Calculated properties

[GGA-PBEsol] InAl2P3 in No. 119, at a pressure of 4 GPa (remark: without LO-TO splitting): highest Γ-point phonon frequency = 450 cm^-1
[GGA-PBEsol] Mg2Ta2O7 in No. 12 (remark: without LO-TO splitting): highest Γ-point phonon frequency = 942 cm^-1
[HSE] K2TlAsCl6 in No. 146, +1.6% (11-20) biaxial strain (remark: doubtful: the cells may differ in a second way, such as a distortion that only some of them made, so their differences needn't come from the stated change; without LO-TO splitting): highest Γ-point phonon frequency = 261 cm^-1
[BEEF-vdW] BaCd2N2 in No. 164 (remark: without LO-TO splitting): highest Γ-point phonon frequency = 336 cm^-1
[vdW-DF2] SrO2 in No. 71, at the lattice parameters of CaO2 (remark: without LO-TO splitting): highest Γ-point phonon frequency = 840 cm^-1 [experimental value: unstrained SrO2 (I4/mmm): highest zone-centre phonon 865 cm⁻¹ (powder, Raman)]
[PBEsol+D3] tiemannite (HgSe), -2% (110) biaxial strain (remark: without LO-TO splitting): highest Γ-point phonon frequency = 147 cm^-1 [experimental value: unstrained HgSe (F-43m): highest zone-centre phonon 132 cm⁻¹ (far-infrared reflectivity)]
[GGA-PBEsol] Cd3Zn2Te5 in No. 119 (remark: without LO-TO splitting): highest Γ-point phonon frequency = 183 cm^-1
[r²SCAN] Mg2La2Pd in No. 139, -1.5% (001) biaxial strain (remark: without LO-TO splitting): highest Γ-point phonon frequency = 225 cm^-1